Computed values

We ran DFT (PBEsol) on Pb3HgSe3Te [R3m] (P = 4 GPa) (remark: without LO-TO splitting) and found that its highest-frequency Γ mode without LO–TO splitting is 153 cm⁻¹.
We ran r²SCAN+D3(BJ) on silver(I) cyanide [P6mm] (remark: doubtful: it relaxed to a cell whose proportions differ from the given one's by over 8%; without LO-TO splitting) and found that its highest-frequency Γ mode without LO–TO splitting is 2276 cm⁻¹. In experiments on AgCN (R3m), the highest zone-centre phonon is 2164 cm⁻¹ (powder, infrared spectroscopy).